Within r2SCAN, OsBa2K3O6 in C2/m is found to have an effective mass of electrons at an angle of 15° to [101] of 2.9 m_0, an effective mass of electrons at an angle of 14° to [10−1] of 3.5 m_0 and a me*[010] of 6.2 m_0.
Within r2SCAN, Rh5Fe4Mg in P4/mmm is found to have an average atomic basin volume of magnesium from Bader analysis of 5.2 Å3, an average atomic basin volume of iron from Bader analysis of 10.3 Å3 and an average atomic basin volume of rhodium from Bader analysis of 18.1 Å3.
When KAlF4 (P4/mbm) is measured, the volume is 13.05 Å³/atom (diffraction). Within r2SCAN, potassium aluminium tetrafluoride in P4/mmm is found to have an average volume per atom of 13.5 Å³ per atom.
Within r2SCAN, Nb4C2SbP in P-6m2 is found to have an elastic modulus c11 of 325 GPa, an elastic modulus c12 of 118 GPa, an elastic modulus c13 of 150 GPa, an elastic modulus c33 of 342 GPa and an elastic modulus c44 of 129 GPa.
Ag5YLa4 in P4/mmm was studied in r2SCAN, where its number of electrons in occupied 4d states per Ag atom equals 9.7 and its Ag 4d-band center vs. EF (occupied states) equals -5.09 eV.
C5H8CuO5 in P21/c was studied in r2SCAN+rVV10, where its c-axis electron effective mass equals 10 m_0 and its me*[010] equals 17 m_0.
C17H15N5O2 in P1 was studied in r2SCAN+rVV10, where its enthalpy of formation equals -0.07 eV/atom.
Pt4Ca3Si2 in C2/m was studied in r2SCAN, where its interband imaginary permittivity ε″ at 3 eV equals 10 and its interband imaginary permittivity ε″ at 5 eV equals 5.6.